First-principles data

- LaTaN2O in P3221: MACE-MPA-0 (machine-learned potential) volume 13.4 Å³/atom
- AgCu2SbSe4 in I-42m: DFT (PBEsol) lowest optical phonon at the zone centre (negative if imaginary) 33.17 cm⁻¹
- ThCr2Ge2 in I4/mmm, under 5 GPa pressure: DFT (PBEsol) net moment 0.00 μB/atom
- Mg2MnCl6 in C2/m, spins alternating (010) planes: DFT-LDA net moment 0.00 μB/atom
- CuAg2Sn4 in C2/m: DFT (PBEsol) volume 21.4 Å³/atom
- ordered Hg0.2Zn0.8S0.2Se0.8 in R3m: r2SCAN meta-GGA volume 23.3 Å³/atom
- CdZn5SSe5 in P3m1, -2.4% uniaxial strain along [11-20], other dimensions held: r2SCAN0 calculated band gap 3.30 eV
- Sr2YO3F in P4/nmm: SevenNet-0+D3(BJ) (machine-learned potential) volume 17.3 Å³/atom
- BaIn4As2 in C2/m: r2SCAN meta-GGA lattice constant a 11.85 Å, lattice constant b 4.034 Å, lattice constant c 9.204 Å, density 6.189 g/cm³, mean distance to the nearest neighbour 2.875 Å, β of the conventional cell 114.5 °
- ScAuTe2 in R-3m: vdW-DF energy of formation -0.58 eV/atom
- Y2Co4SiGe in Amm2, spins alternating (110) planes: DFT (PBEsol) (remark: doubtful: a label or description may not fit the structure that was computed) net moment 0.00 μB/atom
- wurtzite-stannite Cu2CdSiS4, under 2.5 GPa pressure: HSE06 hybrid DFT calculated band gap 2.49 eV; vs lab value: Cu2CdSiS4 (wurtz-stannite, Pmn21) at ambient pressure: band gap 2.45 eV (300 K, indirect)
- Pd2CdAuZn in Cmcm: HSE12s calculated band gap 0.00 eV
- D019 Fe3Ga in P63/mmc, ε_biax = -2% in the (0001) plane: DFT (PBEsol) density of states within about 0.2 eV of the Fermi level 0.834 states/eV per atom, spin polarisation near the Fermi level 16.64 %, largest spin moment on one atom 2.073 μB, energy relative to the unstrained cell 12.35 meV/atom, mean in-plane stress, positive in tension -8.252 GPa; vs lab value: unstrained Fe3Ga (Fm-3m): ordered moment 2.5 μB (for Fe)
- Ca3SeTe2 in P-3m1: AM05 lowest optical phonon at the zone centre (negative if imaginary) 73.42 cm⁻¹
- SnV2S5Te in P3m1: HSE06+D3(BJ) net moment 0.22 μB/atom
- hexachlorobenzene (C6Cl6): HSE06+D3 mean distance from the Cl site to its first shell of neighbours 1.697 Å
- CaK2Se2 in P-3m1: r2SCAN meta-GGA density 2.905 g/cm³, mean distance to the nearest neighbour 3.096 Å, lattice constant a 4.745 Å, lattice constant c 8.096 Å, mean distance from the K site to its 7 nearest neighbours 3.338 Å
- hollandite TiO2: DFT (PBEsol) volume 12.7 Å³/atom; vs lab value: TiO2 (P42/mnm): volume 10.38 Å³/atom (diffraction)
- NbVPt6 in P4/mmm: r2SCAN+SOC net moment 0.27 μB/atom
- cubic perovskite BaTiO3, under 16 GPa pressure: DFT-LDA calculated band gap 1.90 eV; vs lab value: BaTiO3 (Pm-3m) at ambient pressure: band gap 3.41 eV (thermal gap from high-temperature equilibrium conductivity (above 600 C), conductivity minimum vs PO2)
- Pd2AuBi4 in R-3m: LAK calculated band gap 0.00 eV
- Ni3Si in Pm-3m, +2% biaxial strain in the (110) plane, other dimensions held: DFT-LDA calculated band gap 0.00 eV; vs lab value: unstrained Ni3Si (Pm-3m): band gap 0 eV (metallic, no gap)
- Cu3Co4Ru in Cm, with the lattice vectors of Rh3Co4Ru: HSEsol calculated band gap 0.00 eV